DFT results

[GGA-PBEsol] CsMn2P2 (space group I4/mmm), +1.6% biaxial strain in the (001) plane, other dimensions held: mean nearest-neighbour distance = 2.531 Å, min. Mn–1NN distance = 2.258 Å, longest Mn–neighbour distance in the first coordination sphere = 2.258 Å
[r²SCAN] Zr2CS MAX phase (space group P63/mmc): volume = 16 A^3/atom; vs measured: volume 15.12 Å³/atom (diffraction)
[r²SCAN] Ge3Si2 (space group R-3m, No. 166), (0001) biaxial strain, ε = +1.2%: elastic strain energy = 3.914 meV per atom, mean in-plane stress σ_∥ (positive = tensile) = 2.368 GPa
[GGA-PBEsol] PbSi3C2Ge2 (space group Cm, No. 8), (001) biaxial strain, ε = +0.5%: volume = 18 A^3/atom